First-principles data

r2SCAN+rVV10 run on Sr₃Y₂O₆ (P-3m1) finished: mean atomic volume = 15.4 Å3/atom
r2SCAN+U run on LaCeCuO₄ (P3m1) finished: mean atomic volume = 16.2 Å3/atom
r2SCAN run on Ba₁₀Ge₇O₃ (P-6m2) finished: mean atomic volume = 30.9 Å3/atom
r2SCAN run on ordered Cd₀.₅Zn₀.₅O (Pna2₁) finished: mean atomic volume = 13.8 Å3/atom
r2SCAN+U+rVV10 run on Mg7MnO6(AsO4)2 (P3) finished: mean atomic volume = 10.7 Å3/atom
r2SCAN run on Co₆Al₅Ge (Cmmm) finished: mean atomic volume = 11.4 Å3/atom
r2SCAN+rVV10 run on CuAgAsP3 (P21) finished: mean atomic volume = 18.1 Å3/atom
r2SCAN run on Gd₃Al₅O₁₂ garnet finished: mean atomic volume = 11.1 Å3/atom
HSE06 run on ordered Hf₀.₈₇₅Ti₀.₁₂₅O₂ (P1) finished: mean atomic volume = 11.1 Å3/atom
OFR2 run on Fe₂CoGa (F-43m) finished: mean atomic volume = 11.3 Å3/atom [experimental value: Fe2CoGa (Fm-3m): volume = 11.99 Å³/atom (diffraction)]
r2SCAN run on NiPd₃Si₄ (P2₁/m) finished: mean atomic volume = 14.1 Å3/atom
r2SCAN run on YMn₂H (C2/m) finished: mean atomic volume = 15.8 Å3/atom
r2SCAN+rVV10 run on Mo₂SiS₆ (P-3m1) finished: mean atomic volume = 18.1 Å3/atom
PBEsol run on Ni₂InP (Pmmn) finished: mean atomic volume = 14.2 Å3/atom
r2SCAN+U run on AgCu₃O₂ (Ibam) finished: mean atomic volume = 14.1 Å3/atom
r2SCAN run on Mg₆NbO₈ (Pmma) finished: mean atomic volume = 10.2 Å3/atom